First-principles data

r²SCAN+D3(BJ) predicts that In4Ga2Se5S (P3m1) (at 2 gigapascals) has a volume of 26 Å³ per atom.

PET-OMat-S (machine-learned potential) gives NiO (I4/m) (remark: doubtful: it relaxed to a cell whose proportions differ from the given one's by over 8%) a volume of 13 Å³ per atom. In experiments on NiO (Fm-3m), the volume is 9.11 Å³/atom (diffraction).

PBEsol predicts that Mn6FeInO2 (Fm-3m) (-1.2% biaxial strain in the (001) plane) has a volume of 12 Å³ per atom.

rVV10 predicts that C2Cl3N (P21/c) (at 1.5 GPa) has a volume of 18 Å³ per atom.

r²SCAN+D3(BJ) gives C22H12N2O2S (P-1) (at 3 gigapascals) a volume of 9 Å³ per atom. In the lab, C22H12N2O2S (P-1) at ambient pressure shows a volume of 10.21 Å³/atom (173 K, diffraction).

MACE-MPA-0 (machine-learned potential) gives WIr3Co2 (C2/m) (-1.5% strain applied along the [001] axis) a volume of 14 Å³ per atom.

r2SCAN gives Ca3MgSi6 (Pm) a volume of 24 Å³ per atom.

revTPSS gives In2GaAlN4 (Amm2) (+1% uniaxial strain along [100]) a volume of 13 Å³ per atom.

HSE06 predicts that Ba3CaAg4Se2Te2F4 (I4mm) ((001) in-plane biaxial strain of +0.8%) has a volume of 23 Å³ per atom.

EAM (force field) predicts that TiAu4 (I4/m) ((001) in-plane biaxial strain of -1%) has a volume of 17 Å³ per atom.

PBEsol gives AgBiOSe (P4/nmm) a volume of 18 Å³ per atom.

mBEEF predicts that Ta2IrAl3 (P63/mmc) has a volume of 15 Å³ per atom.

MS2 predicts that Tl2LiCrH6 (P-3m1) has a volume of 13 Å³ per atom.

PBEsol gives InAlAs2 (P3m1) a volume of 25 Å³ per atom.

MACE-MPA-0+D3(BJ) (machine-learned potential) gives AuHg2InS4 (Pmn21) a volume of 25 Å³ per atom.

PET-MAD-S 1.6 (machine-learned potential) gives Nb2VNi (Ama2) (+1.6% uniaxial strain along [010]) a volume of 15 Å³ per atom.

r2SCAN gives NaCl-type HgS a volume of 21 Å³ per atom. In the lab, HgS (F-43m) shows a volume of 25.05 Å³/atom (diffraction).

r²SCAN+D3(BJ) predicts that C9H8INO2S (P-1) (at 1.5 GPa) has a volume of 11 Å³ per atom. When C9H8INO2S (P-1) at ambient pressure is measured, the volume is 12.69 Å³/atom (298 K, diffraction).

HSE06+D3 gives β-As2Te3 (R-3m) (+1.5% biaxial strain in the (0001) plane) a volume of 28 Å³ per atom. Experimentally, unstrained As2Te3 (C2/m) has a volume of 28.47 Å³/atom (diffraction).

PET-MAD-S 1.6 (machine-learned potential) predicts that V2GaC MAX phase (-1% strain applied along the [1-100] axis) has a volume of 12 Å³ per atom.

mBEEF predicts that Mg2SeS (P-4m2) (-1% strain applied along the [100] axis) has a volume of 24 Å³ per atom.

HSE06+D3(BJ) gives Ag2Te3 (R-3m) a volume of 24 Å³ per atom.

PBEsol predicts that In2O3 (C2/m) has a volume of 12 Å³ per atom. In experiments on In2O3 (R-3c), the volume is 12.61 Å³/atom (diffraction).

r2SCAN gives Zr12AlGaO2 (R-3) ((0001) in-plane biaxial strain of +1%) a volume of 20 Å³ per atom.

PBEsol gives ZrAl2 (I41/amd) a volume of 18 Å³ per atom.

GFN1-xTB (tight binding) gives Pd7Au (Fm-3m) a volume of 16 Å³ per atom.

MEAM (force field) gives Mn2Fe9Co (P-6m2) a volume of 12 Å³ per atom.

PET-OMat-S (machine-learned potential) predicts that TiV4Cr (F-43m) has a volume of 14 Å³ per atom.

PET-OMAD-S (machine-learned potential) gives V5Se4 (I4/m) (+1.5% strain applied along the [100] axis) a volume of 15 Å³ per atom.

PBEsol gives Ru3AgCu4 (Cm) a volume of 13 Å³ per atom.

PBEsol gives Li2SrSe2 (P-3m1) a volume of 23 Å³ per atom.

HSE06 predicts that LiCd2GaTe4 (I-42m) has a volume of 33 Å³ per atom.